r2SCAN run on (110) Fe5PtNi4 surface (#47), t_film = 4.2 Å (remark: doubtful: it includes the strain energy of another functional's geometry) finished: surface energy per unit area = 2.2 J m-2
PBE run on ordered Ge0.75Si0.25 (#164), point defect P_Si, 1/8 substitution (remark: doubtful) finished: net μ_spin per cell = 0.283 μB, maximum atom-resolved spin moment = 0.019 μB
rev-vdW-DF2 run on GeBi2Te4 (#160) finished: unit-cell parameter a = 4.354 Å, length of lattice vector c = 41.64 Å
PBE run on Ti2CoNiSi2 (#31) finished: unit-cell parameter a = 3.670 Å, lattice parameter b = 6.151 Å, length of lattice vector c = 6.973 Å
PBEsol run on MgPb2 (#187) finished: N(E) within ~0.4 eV of E_F = 0.477 states/eV per atom
PBEsol run on ordered Hf0.75Zr0.25N (#123), point defect v_N (q = 0) (next to 5 Hf and 1 Zr), calculated in a cell of 32 atoms finished: N(E) within ~0.4 eV of E_F = 0.311 states/eV per atom
SevenNet-l3i5+D3(BJ) (machine-learned potential) run on CaZrO3 (I4/mcm) finished: volume per atom = 13 Å^3/atom; vs observed: CaZrO3 (Pm-3m): volume = 12.99 Å³/atom (diffraction)
PET-OMat-S+D3(BJ) (machine-learned potential) run on GeSe2 (Ibam) (remark: doubtful: it relaxed to a cell whose proportions differ from the given one's by over 8%) finished: volume per atom = 29 Å^3/atom
LDA run on SnSi3 (R-3m), neutral Si vacancy (next to 1 Si and 3 Sn), 32-atom cell, Si-rich (remark: doubtful: it includes the strain energy of another functional's geometry) finished: formation enthalpy = 1.5 eV
PBEsol run on Pb3S2Se (#139), point defect Cl_S, 1/10 substitution finished: ΔE_sub = -0.3 eV
AM05 run on ordered W0.5Mo0.5Si2, (100) surface slab, ~8 Å slab cut parallel to {001} of the tetragonal parent structure, with As occupying the outermost Si sites finished: vacuum work function = 4.7 eV
PBEsol run on (0001) Au3In2Ga4 surface (#164), t_film = 10.8 Å finished: vacuum work function = 4.1 eV
PBEsol run on BiSi15 (P1), middle pair (remark: doubtful: the reference from which the result counts may be unsound) finished: binding energy E_b of the defect pair (negative for attraction) = 0.319 eV
PBEsol run on (100) NiPtGeSi surface (#31), t_film = 7.1 Å finished: vacuum work function = 4.8 eV
PBE run on CaNi2As2 (I4/mmm), (100) surface, 6.2 Å film finished: ⟨d_NN⟩ = 2.451 Å, slab thickness between the outermost nuclei = 4.445 Å, smallest interatomic separation = 2.271 Å
r2SCAN run on Pt2GeSi (Pmn21) (remark: doubtful: it includes the strain energy of another functional's geometry) finished: ΔH_f = -0.6 eV per atom
PET-MAD-S 1.6 (machine-learned potential) run on (001) orthorhombic SrCuO2 surface, t_film = 7.8 Å finished: surface energy per unit area = 1.0 J m-2
PBEsol run on (001) Ta4InTe4Se4 surface (#216), t_film = 16.8 Å finished: N(E) within ~0.2 eV of E_F = 0.415 states/eV per atom
PBEsol run on (11-20) PdNi surface (#166), t_film = 9.4 Å finished: calculated bandgap energy = 0.0 eV
PW91 run on (110) ordered MnGa0.5Al0.5 surface (#47), t_film = 8.7 Å (remark: doubtful) finished: DOS spin polarization near E_F = -38.98 %
PET-MAD-S 1.6 (machine-learned potential) run on (010) ordered Sr0.5Ca0.5H2 surface (#26), t_film = 13.9 Å finished: surface energy per unit area = 0.7 J m-2
PBEsol run on rock-salt CsCl (Fm-3m), (001) surface, 3.4 Å film finished: conduction band minimum below the vacuum level = 1.2 eV
r2SCAN run on (100) PbCdSe2 surface (#31), t_film = 6.1 Å finished: conduction band minimum below the vacuum level = 4.1 eV
PBEsol run on SnPbSSe (#160), point defect Pb_S (q = 0), calculated in a cell of 28 atoms finished: average outward displacement of the defect's nearest neighbors = 0.120 Å, max. displacement of host atoms = 0.137 Å